DFT results

At the DFT-PBEsol level, C54 TiSi₂ shows a unit-cell parameter b of 8.170 Å and a cell length c of 8.514 Å. Measurements on it find a = 4.8, b = 8.268, c = 8.552 Å (diffraction, on the paper's own axes).
At the LAK level, NiPS₃ [C2/m] shows an average volume per atom of 20.0 A^3/atom.
According to HSEsol, β-Ba₂TiO₄ has a cell parameter a of 6.091 Å, a unit-cell parameter b of 7.593 Å, a cell length c of 11.718 Å and an interaxial angle β of 117.28 °.
According to r2SCANh, Bi₆Cu₃S₁₀I [Pnma] has a calculated minimum direct energy gap of 1.34 eV.
At the CAM-B3LYP level, chlorargyrite (AgCl) (using the r²SCAN-relaxed structure) shows a calculated energy gap of 5.34 eV. Experiment gives AgCl (Fm-3m) a band gap of 3.25 eV (4.2 K, optical absorption).
According to revTPSS, CsCl-type TlCl has a cell parameter a of 3.810 Å. When it is measured, a = 3.83 Å (CsCl type, 298 K).
At the optB88-vdW level, CsCl-type CsBr [Pm-3m] shows an effective isotropic shear modulus μ of 10.4 GPa, an isotropic modulus of elasticity E of 26.1 GPa, a Poisson's ratio (polycrystalline average) of 0.250, an elastic stiffness coefficient c11 of 32.6 GPa, an elastic stiffness coefficient c12 of 9.8 GPa and an elastic stiffness coefficient c13 of 9.8 GPa. In the lab, CsBr (Pm-3m) shows a shear modulus of 8.8 GPa (cubic, 293 K, polycrystal average from single-crystal data), a Young's modulus of 23.4 GPa (polycrystal, 220 K, Hill average computed from single-crystal elastic constants), a Poisson's ratio of 0.263 (298 K, adiabatic, Hill average of single-crystal elastic constants, ultrasonic), a C11 of 30 GPa (single crystal, 298 K, adiabatic) and a C12 of 8.41 GPa (single crystal, 300 K).
According to HSE06+D3, Ba5Nb4O15 [P-3m1] has an electronic dielectric constant of 4.42.
According to PBE0, witherite (BaCO₃) [Pnma] has an average volume per atom of 15.4 A^3/atom. Measurements on BaCO3 (Pnma) find a volume of 15.19 Å³/atom (diffraction).
At the r2SCAN+rVV10 level, LiBO₂ [P2₁/c] shows a cell parameter a of 5.869 Å, a unit-cell parameter b of 4.349 Å, a cell length c of 6.278 Å and an interaxial angle β of 116.79 °. In the lab, it shows a = 5.853, b = 4.346 Å (monoclinic, infinite BO2 chains, single crystal, P2_1/c setting, single-crystal XRD, on the paper's own axes).
According to DFT-PBE, Ba₂GdInTe₅ [Cmc2₁] has a calculated minimum direct energy gap of 0.69 eV.
According to BEEF-vdW, TbB4 [P4/mbm] has an elastic stiffness coefficient c33 of 433 GPa, an elastic stiffness coefficient c44 of 114 GPa and an elastic stiffness coefficient c66 of 133 GPa.